DFT results

1. FeSi-type cobalt monosilicide, +1% biaxial strain in (001), no Poisson relaxation: PBE mean distance to the nearest neighbour 2.327 Å, shortest distance from Co to its first shell of neighbours 2.327 Å, longest distance from Co to its first shell of neighbours 2.746 Å
2. Ti2W3 (Fmmm), -2.25% biaxial strain in the (010) plane: r2SCAN density of states within about 0.2 eV of the Fermi level 1.022 states/eV per atom, energy relative to the unstrained cell 18.26 meV/atom, mean in-plane stress, positive in tension -8.210 GPa
3. Ti2Mo2CN (Cmmm, orthorhombic): PW91 density of states within about 0.2 eV of the Fermi level 0.717 states/eV per atom
4. CoNiCuAl3 (Pm, monoclinic), biaxial ε∥ = -2.25%, (010) plane: MACE-MPA-0 (machine-learned potential) volume 12 Å³/atom
5. WGe2SiO8 (Immm), +1.2% biaxial strain in the (001) plane: PET-MAD-S 1.6 (machine-learned potential) volume 10 Å³/atom
6. Pt2Mo-type VNi2 (Immm): r2SCAN lattice constant a 2.503 Å, lattice constant b 3.531 Å, lattice constant c 7.537 Å, density 8.394 g/cm³, mean distance to the nearest neighbour 2.494 Å, shortest distance from Ni to its first shell of neighbours 2.491 Å [experimental value: a = 2.559, b = 3.549, c = 7.641 Å (diffraction, on the paper's own axes)]
7. HfTiSSe3 (P3m1, trigonal): PBE+D3(BJ) volume 22 Å³/atom
8. cubic barium zirconate: PBE (remark: doubtful) static dielectric constant 65 [experimental value: static permittivity 43 (cubic perovskite)]
9. WMo3S8, sheet, +1.5% uniaxial strain along a shortest lattice vector: PBE ionization potential 5.8 eV
10. Co2Ag3Al (P2/m, monoclinic): PBE magnetic moment 0.3 μB/atom
11. Rb5PH2 (P4/mmm): r2SCAN+D3(BJ) calculated smallest direct gap 0.529 eV
12. 2H-tungsten diselenide, +2.4% biaxial strain in (0001), no Poisson relaxation: LDA energy relative to the unstrained cell 15.71 meV/atom, mean in-plane stress, positive in tension 5.504 GPa
13. FeCoNi (P3m1): SevenNet-l3i5 (machine-learned potential) volume 11 Å³/atom
14. titanium orthosilicate (Cmmm, orthorhombic): GW (G0W0 from LDA) calculated smallest direct gap 2.782 eV
15. Co2GeSi (Pmn21, orthorhombic): r2SCAN magnetic moment 0.3 μB/atom
16. Ba4Mg3CoF16 (Cm): PBE+U volume 15 Å³/atom
17. Sr3Al3Si2TaO14 (P321, trigonal): PBEsol shear modulus (Hill average) 52.19 GPa, Young's modulus (Hill average) 134.0 GPa, elastic constant C11 154.5 GPa, elastic constant C12 65.01 GPa, elastic constant C13 74.21 GPa
18. beta1-NiZn: PET-OMAD-S (machine-learned potential) lowest optical phonon at the zone centre (negative if imaginary) 219.8 cm⁻¹
19. MgLiSn (F-43m), +3% uniaxial strain along [111]: PBEsol lattice constant a 6.374 Å, density 3.849 g/cm³, mean distance to the nearest neighbour 2.750 Å, shortest distance from Li to its first shell of neighbours 2.749 Å, longest distance from Li to its first shell of neighbours 2.794 Å, mean transverse strain -0.784 %
20. InGa4P2As3 (R3m, rhombohedral): PET-MAD-S 1.6 (machine-learned potential) bulk modulus 66 GPa
21. YPb3 (Pm-3m, cubic): rSCAN (remark: doubtful) density of states within about 0.2 eV of the Fermi level 0.519 states/eV per atom
22. 1T-vanadium diselenide: rVV10 magnetic moment 0.3 μB/atom
23. LiScSTe (Pmm2): PBEsol lowest optical phonon at the zone centre (negative if imaginary) 74.57 cm⁻¹
24. CdZn2O3 (P3m1, trigonal): PBEsol volume 13 Å³/atom